| Formula | Space group | Case | experiment | Method | Cell volume per atom [Å^3/atom] |
|---|---|---|---|---|---|
| rhombohedral In2Ga3Sb5 | R3m, rhombohedral | (0001) biaxial strain, ε = -2% | - | SevenNet-l3i5 (machine-learned potential) | 31.8 |
| tetragonal SrPdO2 | P4/mmm, tetragonal | (100) biaxial strain, ε = +2% | - | GGA-PBEsol | 14.2 |
| monoclinic Fe7Ni | C2/m, monoclinic | under uniaxial strain of +1.6% in the [100] direction | - | PET-OMat-S (machine-learned potential) | 11.6 |
| tetragonal Y2BiO2 | I4/mmm, tetragonal | - | - | LDA | 19.0 |
| orthorhombic TiSn3S8 | Cmmm, orthorhombic | P = 1.5 GPa | - | optB88-vdW | 22.5 |
| monoclinic MgAl | P2/m, monoclinic | under uniaxial strain of -0.5% in the [001] direction | - | GGA-PBEsol | 19.2 |
| rhombohedral Sn2GeSi | R3m, rhombohedral | - | - | GGA-PBEsol | 27.7 |
| pentlandite nonacobalt octasulfide | - | under uniaxial strain of -2% in the [001] direction | unstrained Co9S8 (Fm-3m): volume 14.39 Å³/atom (diffraction) | r²SCAN | 13.4 |